Simulation summary

According to SG4, rhombohedral BaLa₂SnO₆ (space group R-3, #148) has an elastic tensor component C13 of 36.24 GPa, an elastic tensor component C33 of 125.3 GPa, an elastic tensor component C44 of 30.91 GPa, a Poisson's ratio (Hill) of 0.305, a polycrystalline longitudinal elastic wave velocity v_l of 4.742 km/s and an aggregate shear-wave velocity V_S of 2.511 km/s.

According to r2SCAN meta-GGA, tetragonal CrPd₂Ag (space group P4/mmm, #123) (remark: without LO-TO splitting) has a highest Γ-point phonon frequency of 213 1/cm.

According to r2SCAN meta-GGA, tetragonal Ti₈Fe₆IrRh (space group I4/mmm, #139) (remark: doubtful) has an elastic tensor component C13 of 60.12 GPa, an elastic tensor component C33 of 236.2 GPa, an elastic tensor component C44 of 73.92 GPa, a largest local spin magnetic moment μ_spin of 1.460 Bohr magnetons, a Poisson's ratio (Hill) of 0.227 and a polycrystalline longitudinal elastic wave velocity v_l of 5.500 km/s.

At the WC level, cubic MnIrCoSn (space group F-43m, #216) (+2% [110] uniaxial strain) shows a mean density of states in a window of roughly ±0.2 eV centred on E_F of 0.272 states/eV per atom, a Fermi-surface average of v_F of 5.973 10⁵ m/s, a near-E_F spin polarization of 88.61 % and a largest local spin magnetic moment μ_spin of 3.412 Bohr magnetons.

According to r2SCAN+rVV10, Pb4CuSe2Te3 (space group I4mm) has an E_f of -0.3 eV per atom.

According to MACE-MPA-0 (machine-learned potential), tetragonal ErSnO (space group P4/nmm, #129) has an elastic tensor component C44 of 10.45 GPa and a Poisson's ratio (Hill) of 0.332.

At the rev-vdW-DF2 level, trigonal Ti₄S₄Se₃Te (space group P3m1, #156) shows a mean density of states in a window of roughly ±0.4 eV centred on E_F of 0.418 states/eV per atom.

At the r2SCAN meta-GGA level, orthorhombic Y₃Rh₂ZnAu₂ (space group Ama2, #40) shows a mean density of states in a window of roughly ±0.4 eV centred on E_F of 0.558 states/eV per atom.

At the DFT-LDA level, cubic AuIn₂ (space group Fm-3m, #225) (applied [001]–[110] shear of +1.8%) (remark: doubtful: the k-mesh, or the interpolation on it, may be too coarse) shows a mean density of states in a window of roughly ±0.2 eV centred on E_F of 0.346 states/eV per atom and a Fermi-surface average of v_F of 11.51 10⁵ m/s.

According to TM, Sn5S2SeTe2 (space group R-3m) (at 2 GPa) has a volume of 26 Å^3/atom.

According to HSE06 hybrid DFT, hexagonal W₂TiSe₆ (space group P-6m2, #187) (remark: doubtful: so small a gap may close between the k-points) has a calculated bandgap of 0.1 eV.

At the r2SCAN meta-GGA level, orthorhombic WMoIrCu (space group Pmm2, #25) shows a mean density of states in a window of roughly ±0.2 eV centred on E_F of 0.637 states/eV per atom and a Fermi-surface average of v_F of 4.293 10⁵ m/s.

According to DFT (PBEsol), cubic Ba₂BiTaO₆ has a calculated smallest valence-to-conduction band gap at the same k-point of 2.462 eV. When Ba2BiTaO6 (R-3) is measured, the band gap is 3.2 eV (film, 40 nm, optical absorption).

At the vdW-DF2 level, trigonal Ir₂Ni (space group P-3m1, #164) (+1.5% equibiaxial strain in (11-20), other strain components zero) shows a mean density of states in a window of roughly ±0.2 eV centred on E_F of 1.364 states/eV per atom and a Fermi-surface average of v_F of 3.810 10⁵ m/s.

According to EAM (force field), cubic MgZrNi₄ (space group F-43m, #216) has a polycrystalline longitudinal elastic wave velocity v_l of 5.628 km/s, an aggregate shear-wave velocity V_S of 2.875 km/s and a Debye temperature (elastic) of 398.9 K.

At the r2SCAN meta-GGA level, cubic MgPt₂ (space group Fd-3m, #227) shows an E_f of -0.6 eV per atom.

According to HSE06 hybrid DFT, orthorhombic CdNi₂ (space group Pnma, #62) (remark: doubtful: the cell isn't fully relaxed) has a net magnetization of 0.5 μ_B/atom.

At the DFT (PBEsol) level, tetragonal Ti₂CuAl₂ (space group I4mm, #107) (-1% (001) biaxial strain) shows a mean density of states in a window of roughly ±0.2 eV centred on E_F of 0.680 states/eV per atom, a total energy per atom referenced to zero strain of 1.428 meV per atom and a ⟨σ_∥⟩ (tension positive) of -1.460 GPa.

According to PET-MAD-S 1.6 (machine-learned potential), hexagonal V₂CTe (space group P6₃/mmc, #194) has a min. optical phonon freq. at Γ (imag. as negative) of 81.73 1/cm.

At the HSE06 hybrid DFT level, trigonal TiMoVO₆ (space group P-31c, #163) shows a calculated bandgap of 0.0 eV.

At the PBEsol0 level, Cu2PbSnSeTe3 (space group Ama2) shows a calculated bandgap of 1.5 eV.

At the SevenNet-0 (machine-learned potential) level, Ba4NiTaO8 (space group Cmmm) shows a min. optical phonon freq. at Γ (imag. as negative) of 74.62 1/cm.

At the AM05 level, Mn4Si7 (space group P-4c2) (+1.6% uniaxial strain along [001]) shows a directionally averaged hole effective mass (harmonic mean) of 1.940 m_0.

At the MACE-MPA-0 (machine-learned potential) level, monoclinic LaRuGeSi (space group P2₁/m, #11) shows an E_f of -0.8 eV per atom.

According to DFT (PBEsol), hexagonal Ni₃N (+1% [1-100] uniaxial strain) has a volume of 10 Å^3/atom.

At the HSEsol level, trigonal Sn₃SSe₂Te₃ (space group P3m1, #156) shows a mean density of states in a window of roughly ±0.2 eV centred on E_F of 0.102 states/eV per atom.

According to HSE06 hybrid DFT, tetragonal La₂InO₂ (space group I4/mmm, #139) has an E_f of -2.5 eV per atom.

At the RPA@r2SCAN level, InAlPAs (space group P3m1) shows an E_f of -0.5 eV per atom.

According to r2SCAN+D3(BJ), monoclinic Ta₂ZnBr₆ (space group C2/m, #12) (constrained to the Ta₂CdBr₆ lattice) has a mean density of states in a window of roughly ±0.2 eV centred on E_F of 0.312 states/eV per atom.

According to r2SCAN meta-GGA, Ta4Mo2C3 (space group P3m1) (on the lattice of Ta4Cr2C3) has an elastic tensor component C44 of 171.6 GPa, a Poisson's ratio (Hill) of 0.283, a polycrystalline longitudinal elastic wave velocity v_l of 6.588 km/s, an aggregate shear-wave velocity V_S of 3.622 km/s and a Debye temperature (elastic) of 518.2 K.

According to DFT (PBEsol), orthorhombic Ga₄SbAs₃ (space group Cmc2₁, #36) has an E_f of -0.2 eV per atom.

At the PET-MAD-S 1.6 (machine-learned potential) level, rhombohedral CuIF₆ (space group R-3, #148) shows a volume of 17 Å^3/atom.